Calculated properties

Crystal	Theory	Mean atomic volume [Å^3/atom]	measured
hexagonal magnesium boron nitride	r2SCAN	12	volume 12.46 Å³/atom (diffraction)